Formula & Space group & System & Theory & Remark & Result & expt. \\
\hline
Cs$_2$MoO$_2$S$_2$ & C2/c, No. 15 & -1.2% biaxial strain in the (001) plane & B1WC & - & computed bandgap energy 3.3 eV & - \\
CdMgZnSSe$_2$ & Cc, No. 9 & +1.5% uniaxial strain along [010], other dimensions held & r2SCAN-L & - & computed min. direct gap 1.860 eV & - \\
TiSiC$_2$ & P3m1, No. 156 & at 12 GPa & DFT-r2SCAN & - & cell parameter a 3.195 Å; c-axis lattice parameter 4.970 Å; density 3.777 g/cm^3; mean nearest-neighbour distance 1.882 Å; smallest first-neighbour distance of carbon 1.845 Å; distance from carbon to the furthest atom in its first coordination sphere 2.076 Å & - \\
Pd$_3$Ge$_2$ & P$\bar{3}$m1, No. 164 & - & optB88-vdW & - & DOS within ~0.2 eV of E$_F$ 0.599 states/eV per atom & - \\
ordered In$_{1.5}$Ga$_{1.5}$AsBi$_2$ & Pmm2, No. 25 & - & DFT-r2SCAN & - & DOS within ~0.4 eV of E$_F$ 0.094 states/eV per atom & - \\
CsBaSb & P4/nmm, No. 129 & - & PET-OMat-S+D3(BJ) (machine-learned potential) & without LO-TO splitting & highest-frequency Γ mode without LO–TO splitting 108 1/cm & - \\
Hf$_4$MoPd & P4/mmm, No. 123 & - & DFT-r2SCAN & - & computed bandgap energy 0.0 eV & - \\
B$_3$Al$_3$P$_2$Sb$_4$ & P3m1, No. 156 & - & LAK & doubtful: it includes the strain energy of another functional's geometry & formation enthalpy 0.3 eV per atom & - \\
TiTe & Pnma & on the lattice of ZrTe & DFT (LDA) & - & DOS within ~0.4 eV of E$_F$ 0.893 states/eV per atom & - \\
Ta4P4TeSe3 & C2 & - & SG4 & - & mean atomic volume 17 Å3/atom & - \\
Ta$_2$Si$_3$C$_5$ & P3m1, No. 156 & -1.5% uniaxial strain along [0001] & DFT-r2SCAN & - & cell parameter a 3.195 Å; c-axis lattice parameter 13.34 Å; density 7.130 g/cm^3; mean nearest-neighbour distance 1.929 Å; smallest first-neighbour distance of silicon 1.879 Å; distance from silicon to the furthest atom in its first coordination sphere 1.952 Å & - \\
L12 NbRu3 & Pm-3m & -1% uniaxial strain along [001] & DFT (LDA) & - & DOS within ~0.2 eV of E$_F$ 1.038 states/eV per atom; mean Fermi velocity ⟨v$_F$⟩ 5.094 10⁵ m/s; strain-induced change in total energy 1.225 meV/atom; axial stress under uniaxial loading (tensile positive) -2.796 GPa & - \\
ThOHI & R$\bar{3}$m, No. 166 & - & r2SCAN+D3(BJ) & - & mean atomic volume 20 Å3/atom & - \\
SrFeCoSi$_2$ & I$\bar{4}$m2, No. 119 & +2.25% biaxial strain in the (001) plane & HISS & - & mean atomic volume 17 Å3/atom & - \\
Ta$_2$WNi & P4/mmm, No. 123 & - & EAM (force field) & - & mean atomic volume 15 Å3/atom & - \\
La$_2$Cu$_2$GeAl & P$\bar{6}$m2, No. 187 & - & DFT-HSE06 & - & computed bandgap energy 0.0 eV & - \\
ZrSi2 & Cmcm & -3% biaxial strain in the (001) plane, other dimensions held & OFR2 & - & DOS within ~0.2 eV of E$_F$ 0.186 states/eV per atom; strain-induced change in total energy 29.58 meV/atom; mean in-plane stress σ$_∥$ (positive = tensile) -10.15 GPa & - \\
AgRhGeS$_4$ & Imma, No. 74 & - & TASK & - & hole effective mass m$_h$* harmonically averaged over directions 0.615 m_e & - \\
cadmium pyrotantalate (Cd$_2$Ta$_2$O$_7$) & Fd$\bar{3}$m, No. 227 & - & DFT-r2SCAN & doubtful: two programs disagree under PBEsol & static relative permittivity 118 & - \\
Hg$_3$Zn$_3$Se$_4$Te$_2$ & Cm, No. 8 & at 1.5 GPa & PET-OMat-S+D3(BJ) (machine-learned potential) & - & lowest optical-branch frequency at the BZ center (negative for an imaginary mode) 11.09 1/cm & - \\
MnCoNiIn & F-43m & - & DFT-PBEsol & - & formation enthalpy 0.0 eV per atom & - \\
Ti$_3$Cu & Immm, No. 71 & - & DFT-r2SCAN & - & mean atomic volume 16 Å3/atom & Ti3Cu (P4/mmm): volume = 15.53 Å³/atom (diffraction) \\
NiAu4In & P4/mmm & on the lattice of NiAu4Ag & DFT-HSE06 & - & DOS within ~0.2 eV of E$_F$ 0.324 states/eV per atom & - \\
BaCaBiPO$_6$ & R3, No. 146 & - & DFT-PBEsol & - & elastic Debye temperature θ$_D$ 399.0 K & - \\